Computed values

PBEsol predicts that ReFeCo in No. 156 has a longitudinal speed of sound in a polycrystal of 5.431 km/s, a transverse speed of sound in a polycrystal of 2.878 km/s and an elastic Debye temperature of 417.0 K.

LDA predicts that Li2CdCl2Br2 in No. 65 has a theoretical smallest direct gap of 2.945 eV.

LDA gives silica (SiO2) in No. 9 a theoretical band gap of 5.54 eV. Measurements on SiO2 (phase not stated) find a band gap of 9.0 eV (indirect).

optB86b-vdW predicts that Sc4Bi2AsTe in No. 65 has an energy of formation of -1.01 eV per atom.

r²SCAN+SOC predicts that Mg2Cd3S4Te in No. 160 (remark: doubtful: it includes the strain energy of another functional's geometry) has an energy of formation of -1.01 eV per atom.

PBEsol gives Mg2PbGeBi4 in No. 82 (remark: without LO-TO splitting) a top optical phonon of 238 cm⁻¹.

HSE06 gives Ca4H7F in No. 215 (remark: doubtful: it includes the strain energy of another functional's geometry) an energy of mixing from CaF2 and CaH2 in the Fm-3m structure of 0.347 meV/atom.

vdW-DF3-opt2 predicts that Rb2Ag2SeTe in No. 187 (-1% biaxial strain in the (10-10) plane) has an energy relative to the unstrained cell of 0.913 meV/atom and a mean in-plane stress, positive in tension of -0.478 GPa.

PBEsol predicts that AuSnSb in No. 156 (at 1.5 GPa) has a volume of 23.9 Å³ per atom.

PET-OMAD-S (machine-learned potential) gives Al6As5Sb in P-4m2 (at 1 GPa) a volume of 23.5 Å³ per atom.

PBEsol predicts that Sc4HfCd in No. 123 has an elastic constant C33 of 95.37 GPa, an elastic constant C44 of 55.16 GPa, a Drude plasma energy (mean over directions) of 3.089 eV, a Drude plasma energy (in the basal plane) of 3.484 eV, a Drude plasma energy (along c) of 2.087 eV and a resistivity times mean free path, ρλ (mean over directions) of 12.95 10⁻¹⁶ Ω m².

HSE06 gives MnPtBr6 in No. 148 a net moment of 0.00 μB per atom.

PBEsol gives zirconium titanate (ZrTiO4) in No. 26 (remark: without LO-TO splitting) a top optical phonon of 965 cm⁻¹. Experiment gives ZrTiO4 (alloy, Pbcn) a highest zone-centre phonon of 799 cm⁻¹ (Raman spectroscopy).

G0W0+BSE gives Sc2Hf2O7 in No. 12 a binding energy of the lowest direct exciton of 0.963 eV, an energy of the lowest bright exciton of 5.606 eV and a refractive index at 589 nm with excitons of 2.036.

LDA gives MnCo in No. 187 a volume of 9.8 Å³ per atom.

rev-vdW-DF2 gives rock-salt cadmium oxide (-2.25% biaxial strain in the (110) plane) a volume of 13.2 Å³ per atom. As measured, unstrained CdO (Fm-3m) has a volume of 12.95 Å³/atom (diffraction).

vdW-DF3-opt1 predicts that Fe2SnGe in No. 123 has a lowest optical phonon at the zone centre (negative if imaginary) of 71.60 cm⁻¹.

r2SCAN predicts that delafossite InCuO2 in No. 166 (remark: doubtful: two programs disagree under PBEsol) has a mean lattice thermal conductivity at 300 K of 29.39 W/(m K), a lattice thermal conductivity across the c axis at 300 K of 25.82 W/(m K), a lattice thermal conductivity along the c axis at 300 K of 36.54 W/(m K) and a mean lattice thermal conductivity at 300 K with a single isotope of each element of 30.16 W/(m K).

SevenNet-0 (machine-learned potential) gives PtTe in No. 160 an energy of formation of -0.35 eV per atom.

PBEsol predicts that Ag6Au2Te3Se in No. 146 has a shear modulus (Hill average) of 12.04 GPa, a Young's modulus (Hill average) of 33.89 GPa, a highest zone-centre vibration of the computed cell of 198.4 cm⁻¹, an energy of mixing from Ag3AuSe2 and Ag3AuTe2 in the R32 structure of 0.208 meV/atom, a Poisson's ratio (Hill average) of 0.407 and a longitudinal speed of sound in a polycrystal of 2.944 km/s.

N12 gives LuAuO2 in P63/mmc an energy of formation of -2.17 eV per atom.

MEAM (force field) gives hexagonal close-packed iridium (+3.6% biaxial strain in the (11-20) plane) a lowest optical phonon at the zone centre (negative if imaginary) of 128.1 cm⁻¹.

HSE06 predicts that Li2HgGeS2Te2 in No. 42 (remark: doubtful) has a mean electron mass of 0.23 electron masses.

HSE06 gives BaZrSi2O7 in C2 a theoretical band gap of 6.09 eV.